Computed values

When BaCaMn2Bi4 (P4mm, no. 99) (ε_biax = +2% in the (100) plane, all other strains zero) is calculated with GGA-PBEsol (remark: not the ground state), the mean distance to the nearest neighbour is 3.083 Å, the shortest distance from Ca to its first shell of neighbours is 3.403 Å and the longest distance from Ca to its first shell of neighbours is 3.515 Å. We ran PBE+D3(BJ) on InGaSSe (P-6m2, no. 187) and found that its lattice constant a is 3.823 Å, its lattice constant c is 16.00 Å, its density is 4.847 g/cm³ and its mean distance to the nearest neighbour is 2.495 Å. When Cs2Mn3TiF12 (R-3m, no. 166) is calculated with r²SCAN, the largest spin moment on one atom is 4.600 μB. When Ta2NS (Amm2, no. 38) (+2.4% axial strain in the [010] direction) is calculated with GGA-PBE, the density of states within about 0.4 eV of the Fermi level is 0.445 states/eV per atom. When RbInTi2O6 (I-42m, no. 121) (under an applied pressure of 4 GPa) is calculated with GGA-PBE, the volume is 12 Å³/atom. We ran HSE on hafnium germanate (HfGeO4) (P4/mmm, no. 123) (fixed HfSnO4 cell) and found that its calculated band gap is 0.0 eV. When In2PAs (Pm, no. 6) (Pm-ordered, unlike-pair fraction 44%) is calculated with PBE+D3(BJ) (remark: doubtful: it includes the strain energy of another functional's geometry), the energy of formation is -0.2 eV/atom. When PbSnBr2I2 (Pm, no. 6) is calculated with rev-vdW-DF2, the mean electron mass is 0.41 m_e. We ran PET-MAD-S 1.6+D3(BJ) (machine-learned potential) on InTe (C2/m) (remark: doubtful: it relaxed to a cell whose proportions differ from the given one's by over 8%) and found that its shear modulus (Hill average) is 14.32 GPa, its Young's modulus (Hill average) is 35.75 GPa and its Poisson's ratio (Hill average) is 0.248. We ran PBE+U on EuCu6Al6 (C2/m) and found that its net moment is 0.0 μB/atom. When CrPtO2 (C2/m, no. 12) (under biaxial strain of -1% in the (010) plane) is calculated with GGA-PBEsol, the longest distance from O to its first shell of neighbours is 1.986 Å and the strain normal to the (010) plane is 1.029 %. We ran PET-OMAD-S (machine-learned potential) on wurtzite zinc(II) sulfide and found that its elastic constant C44 is 29.49 GPa, its Poisson's ratio (Hill average) is 0.299, its longitudinal speed of sound in a polycrystal is 5.387 km/s, its transverse speed of sound in a polycrystal is 2.885 km/s and its elastic Debye temperature is 358.1 K. When it is measured, the C44 is 28.6 GPa and the Poisson's ratio is 0.31 (single crystal). When ZnS (F-43m) is measured, the transverse speed of sound is 2.78 km/s (from the shear modulus and density). When ZnS (sphalerite, F-43m) is measured, the longitudinal speed of sound is 5.31 km/s (mean value for mineral). When ZnS (zincblende, F-43m) is measured, the Debye temperature is 315 K. When SnGeCS (R3m, no. 160) is calculated with GGA-PBE, the volume is 20 Å³/atom. When rock-salt VN (Fm-3m) is calculated with r²SCAN, the volume is 9 Å³/atom. Experimentally, it has a volume of 8.77 Å³/atom (diffraction). We ran LDA on strontium zirconium oxide (SrZrO3) (Amm2, no. 38) (remark: without LO-TO splitting) and found that its top optical phonon is 599 cm-1. We ran GGA-PBEsol on InGa2AlAs4 (Pm, no. 6) and found that its energy of formation is -0.3 eV/atom. We ran LDA on ScHS2 (Cmc21, no. 36) and found that its hole mass (harmonic mean over directions) is 0.498 m_e. We ran PET-OMat-S+D3(BJ) (machine-learned potential) on AgAl5S8 (F-43m, no. 216) and found that its volume is 18 Å³/atom. We ran rev-vdW-DF2 on gallium(III) nitride (GaN) (P63/mmc, no. 194) and found that its volume is 16 Å³/atom. Measurements on GaN (P63mc) find a volume of 11.52 Å³/atom (diffraction). We ran r²SCAN on CoPd3Si4 (Pm, no. 6) and found that its density of states within about 0.2 eV of the Fermi level is 0.270 states/eV per atom. When orthorhombic lanthanum indium oxide (under biaxial strain of +2% in the (001) plane) is calculated with PET-MAD-S 1.6 (machine-learned potential), the energy relative to the unstrained cell is 7.367 meV/atom and the mean in-plane stress, positive in tension is 4.117 GPa. When wurtzite GaSb (P63mc) is calculated with GGA-PBEsol, the volume is 29 Å³/atom. We ran r²SCAN on PtSSe (P63mc) (remark: doubtful: it includes the strain energy of another functional's geometry) and found that its energy of formation is 0.1 eV/atom. When B3NP2 (Imm2, no. 44) (under biaxial strain of +1% in the (100) plane) is calculated with GGA-PBEsol, the lattice constant a is 2.984 Å, the lattice constant b is 9.102 Å, the lattice constant c is 4.277 Å, the density is 3.098 g/cm³, the mean distance to the nearest neighbour is 1.723 Å and the shortest distance from N to its first shell of neighbours is 1.585 Å.